Simulation summary

Within r2SCAN, Ge1 Ni6 Si1 in P4/mmm, #123 (remark: metallic, and in good metals electrons carry most of the heat) is found to have a B/G of 2.16, a longitudinal wave velocity of 6.46 km/s, a S-wave velocity V_S of 3.46 km/s, a Debye-averaged speed of sound of 3.86 km/s, a Θ_D of 522 K and a κ_min of 1.5 W/mK.

Ag1 F6 Pd1 Zn1 in C2/c, #15 was studied in r2SCAN, where its B/G equals 3.41, its longitudinal wave velocity equals 3.73 km/s, its S-wave velocity V_S equals 1.71 km/s, its Debye-averaged speed of sound equals 1.93 km/s, its Θ_D equals 238 K and its κ_min equals 0.68 W/mK.

Within r2SCAN+U, In1 Mo1 O6 Sn1 in P42nm, #102 is found to have a B/G of 2.26, a longitudinal wave velocity of 7.20 km/s, a S-wave velocity V_S of 3.80 km/s, a Debye-averaged speed of sound of 4.25 km/s, a Θ_D of 552 K and a κ_min of 1.6 W/mK.

Within r2SCAN, Ca1 F7 V1 in P21/m, #11 is found to have a B/G of 2.82, a longitudinal wave velocity of 4.56 km/s, a S-wave velocity V_S of 2.24 km/s, a Debye-averaged speed of sound of 2.51 km/s, a Θ_D of 326 K and a κ_min of 0.96 W/mK.

Within r2SCAN, Al2 Mo1 Sc1 in Immm, #71 (remark: metallic, and in good metals electrons carry most of the heat) is found to have a B/G of 1.75, a longitudinal wave velocity of 6.83 km/s, a S-wave velocity V_S of 3.89 km/s, a Debye-averaged speed of sound of 4.32 km/s, a Θ_D of 504 K and a κ_min of 1.2 W/mK.

Within r2SCAN+U, Ba1 Mn2 O24 Sr7 Ti6 in Amm2, #38 is found to have a B/G of 1.53, a longitudinal wave velocity of 7.93 km/s, a S-wave velocity V_S of 4.69 km/s, a Debye-averaged speed of sound of 5.19 km/s, a Θ_D of 679 K and a κ_min of 1.9 W/mK.

Within r2SCAN, B6 Cr9 Fe1 in I4/m, #87 (remark: metallic, and in good metals electrons carry most of the heat) is found to have a B/G of 1.20, a longitudinal wave velocity of 8.67 km/s, a S-wave velocity V_S of 5.45 km/s, a Debye-averaged speed of sound of 6.00 km/s, a Θ_D of 855 K and a κ_min of 2.5 W/mK.

In the lab, YbFe4Sb12 (Im-3) shows a Debye temperature of 190 K (filled skutterudite, polycrystal, calorimetric, fit between 5 and 15 K). Within r2SCAN, filled skutterudite YbFe4Sb12 (remark: metallic, and in good metals electrons carry most of the heat) is found to have a B/G of 1.36, a longitudinal wave velocity of 4.30 km/s, a S-wave velocity V_S of 2.62 km/s, a Debye-averaged speed of sound of 2.89 km/s, a Θ_D of 304 K and a κ_min of 0.66 W/mK.

Within r2SCAN, Rh6 Sb4 Y1 in P-6m2, #187 (remark: metallic, and in good metals electrons carry most of the heat) is found to have a B/G of 3.39, a longitudinal wave velocity of 4.84 km/s, a S-wave velocity V_S of 2.23 km/s, a Debye-averaged speed of sound of 2.51 km/s, a Θ_D of 285 K and a κ_min of 0.75 W/mK.

Within r2SCAN+U+rVV10, rhombohedral CrBr3 is found to have a B/G of 1.64, a longitudinal wave velocity of 2.91 km/s, a S-wave velocity V_S of 1.69 km/s, a Debye-averaged speed of sound of 1.87 km/s, a Θ_D of 187 K and a κ_min of 0.39 W/mK.

Within r2SCAN, Ge1 La1 Mg1 Si1 in I41/amd, #141 (remark: metallic, and in good metals electrons carry most of the heat) is found to have a B/G of 1.31, a longitudinal wave velocity of 5.42 km/s, a S-wave velocity V_S of 3.34 km/s, a Debye-averaged speed of sound of 3.68 km/s, a Θ_D of 391 K and a κ_min of 0.86 W/mK.

Within r2SCAN, Ti4CoNiAs2 in Pm (remark: metallic, and in good metals electrons carry most of the heat) is found to have a B/G of 1.89, a longitudinal wave velocity of 6.36 km/s, a S-wave velocity V_S of 3.54 km/s, a Debye-averaged speed of sound of 3.95 km/s, a Θ_D of 478 K and a κ_min of 1.2 W/mK.

Within r2SCAN, Ag1 Bi2 O6 Ta1 in P21/c, #14 is found to have a B/G of 1.86, a longitudinal wave velocity of 3.81 km/s, a S-wave velocity V_S of 2.13 km/s, a Debye-averaged speed of sound of 2.38 km/s, a Θ_D of 288 K and a κ_min of 0.75 W/mK.

Within r2SCAN, Sr5Mg4In in P4/mmm (remark: metallic, and in good metals electrons carry most of the heat) is found to have a B/G of 1.61, a longitudinal wave velocity of 3.70 km/s, a S-wave velocity V_S of 2.16 km/s, a Debye-averaged speed of sound of 2.39 km/s, a Θ_D of 215 K and a κ_min of 0.41 W/mK.

Ba1 Ge2 Ni2 in Pnma, #62 was studied in r2SCAN (remark: metallic, and in good metals electrons carry most of the heat), where its B/G equals 1.84, its longitudinal wave velocity equals 4.16 km/s, its S-wave velocity V_S equals 2.34 km/s, its Debye-averaged speed of sound equals 2.60 km/s, its Θ_D equals 283 K and its κ_min equals 0.66 W/mK.

Within r2SCAN+rVV10, Ba2 Ge1 Ir2 Si1 in P4mm, #99 (remark: metallic, and in good metals electrons carry most of the heat) is found to have a B/G of 1.51, a longitudinal wave velocity of 3.01 km/s, a S-wave velocity V_S of 1.78 km/s, a Debye-averaged speed of sound of 1.98 km/s, a Θ_D of 194 K and a κ_min of 0.40 W/mK.

Al1 S4 Se4 Ti4 in F-43m, #216 was studied in r2SCAN, where its B/G equals 1.89, its longitudinal wave velocity equals 5.07 km/s, its S-wave velocity V_S equals 2.83 km/s, its Debye-averaged speed of sound equals 3.15 km/s, its Θ_D equals 338 K and its κ_min equals 0.77 W/mK.

Ni4PdCu in C2/m was studied in r2SCAN (remark: metallic, and in good metals electrons carry most of the heat), where its B/G equals 2.58, its longitudinal wave velocity equals 5.51 km/s, its S-wave velocity V_S equals 2.79 km/s, its Debye-averaged speed of sound equals 3.12 km/s, its Θ_D equals 412 K and its κ_min equals 1.2 W/mK.

Within r2SCAN+rVV10, C12H14CdCl2N2 in P21/c, #14 is found to have a B/G of 2.21, a longitudinal wave velocity of 3.38 km/s, a S-wave velocity V_S of 1.80 km/s, a Debye-averaged speed of sound of 2.01 km/s, a Θ_D of 276 K and a κ_min of 0.83 W/mK.

Within r2SCAN+rVV10, β-Cu2HgI4 is found to have a B/G of 2.55, a longitudinal wave velocity of 2.47 km/s, a S-wave velocity V_S of 1.25 km/s, a Debye-averaged speed of sound of 1.40 km/s, a Θ_D of 131 K and a κ_min of 0.27 W/mK.

Within r2SCAN, Ni5 P1 Sn1 in P4/mmm, #123 (remark: metallic, and in good metals electrons carry most of the heat) is found to have a B/G of 2.86, a longitudinal wave velocity of 5.73 km/s, a S-wave velocity V_S of 2.80 km/s, a Debye-averaged speed of sound of 3.14 km/s, a Θ_D of 407 K and a κ_min of 1.2 W/mK.

Within r2SCAN, Al2 Co1 Fe2 Hf2 Rh1 in P-4m2, #115 is found to have a B/G of 1.55, a longitudinal wave velocity of 5.95 km/s, a S-wave velocity V_S of 3.50 km/s, a Debye-averaged speed of sound of 3.88 km/s, a Θ_D of 482 K and a κ_min of 1.3 W/mK.

AlH3 in Fd-3m was studied in r2SCAN, where its B/G equals 1.09, its longitudinal wave velocity equals 8.77 km/s, its S-wave velocity V_S equals 5.64 km/s, its Debye-averaged speed of sound equals 6.19 km/s, its Θ_D equals 819 K and its κ_min equals 2.2 W/mK.

Within r2SCAN, Ag9InGa2 in P4/mmm (remark: metallic, and in good metals electrons carry most of the heat) is found to have a B/G of 4.68, a longitudinal wave velocity of 3.54 km/s, a S-wave velocity V_S of 1.44 km/s, a Debye-averaged speed of sound of 1.63 km/s, a Θ_D of 188 K and a κ_min of 0.53 W/mK.

Within r2SCAN, Ba2 F5 O2 V1 in P-1, #2 is found to have a B/G of 2.65, a longitudinal wave velocity of 3.90 km/s, a S-wave velocity V_S of 1.95 km/s, a Debye-averaged speed of sound of 2.19 km/s, a Θ_D of 259 K and a κ_min of 0.68 W/mK.

When O3 Pb1 Ti1 (P4mm) is measured, the Debye temperature is 337 K (polycrystal, calorimetric, specific heat). O3 Pb1 Ti1 in P2/c, #13 was studied in r2SCAN, where its B/G equals 1.90, its longitudinal wave velocity equals 3.73 km/s, its S-wave velocity V_S equals 2.07 km/s, its Debye-averaged speed of sound equals 2.31 km/s, its Θ_D equals 267 K and its κ_min equals 0.66 W/mK.

MnRuRhAl in F-43m was studied in r2SCAN (remark: metallic, and in good metals electrons carry most of the heat), where its B/G equals 1.69, its longitudinal wave velocity equals 6.48 km/s, its S-wave velocity V_S equals 3.72 km/s, its Debye-averaged speed of sound equals 4.13 km/s, its Θ_D equals 519 K and its κ_min equals 1.4 W/mK.

Ca1 F6 Mn2 in P42/mnm, #136 was studied in r2SCAN+U, where its B/G equals 3.13, its longitudinal wave velocity equals 5.95 km/s, its S-wave velocity V_S equals 2.81 km/s, its Debye-averaged speed of sound equals 3.17 km/s, its Θ_D equals 391 K and its κ_min equals 1.1 W/mK.

TeF6 in Pnma was studied in r2SCAN+rVV10, where its B/G equals 1.49, its longitudinal wave velocity equals 2.50 km/s, its S-wave velocity V_S equals 1.49 km/s, its Debye-averaged speed of sound equals 1.65 km/s, its Θ_D equals 205 K and its κ_min equals 0.53 W/mK.

La4Bi2PN2 in C2/m was studied in r2SCAN+rVV10 (remark: metallic, and in good metals electrons carry most of the heat), where its B/G equals 1.95, its longitudinal wave velocity equals 3.17 km/s, its S-wave velocity V_S equals 1.75 km/s, its Debye-averaged speed of sound equals 1.95 km/s, its Θ_D equals 187 K and its κ_min equals 0.39 W/mK.

Within r2SCAN, Cu6 Ni1 Rh1 Sr2 in R-3, #148 (remark: metallic, and in good metals electrons carry most of the heat) is found to have a B/G of 3.07, a longitudinal wave velocity of 4.30 km/s, a S-wave velocity V_S of 2.05 km/s, a Debye-averaged speed of sound of 2.30 km/s, a Θ_D of 264 K and a κ_min of 0.69 W/mK.

Within r2SCAN, Mo3 Nb2 V1 in P4/mmm, #123 (remark: metallic, and in good metals electrons carry most of the heat) is found to have a B/G of 3.40, a longitudinal wave velocity of 5.89 km/s, a S-wave velocity V_S of 2.71 km/s, a Debye-averaged speed of sound of 3.05 km/s, a Θ_D of 361 K and a κ_min of 1.0 W/mK.